First-principles data

DFT-LDA gives C12H12Br2Cl2AgN2 (space group P-1, triclinic) (remark: doubtful: it includes the strain energy of another functional's geometry) a ΔEf of -0.16 eV atom⁻¹.
r2SCAN+D3(BJ) predicts that C6H3F3 (space group C2/c, monoclinic) (at 6 GPa) has a unit cell dimension a of 7.336 angstrom, a cell parameter along the b axis of 10.40 angstrom, a c lattice constant of 5.944 angstrom, a ρ_calc of 2.169 g/cm³, an average nearest-neighbor distance of 1.204 angstrom and a shortest H nearest-neighbour distance of 1.072 angstrom. Experiment gives C6H3F3 (C2/c) a = 7.424, b = 11.59, c = 7.047 Å (single crystal, 233 K, single-crystal X-ray diffraction, on the paper's own axes).
DFT-LDA gives Sn2TaTe6 (space group C2/m) (remark: doubtful: it includes the strain energy of another functional's geometry) a ΔEf of -0.14 eV atom⁻¹.
MS1 gives TaPd3 (space group Pmmn, orthorhombic) a ΔEf of -0.53 eV atom⁻¹. Experimentally, TaPd3 (I4/mmm) has a formation enthalpy of -144.4 kJ/mol (direct synthesis calorimetry at 1473 K).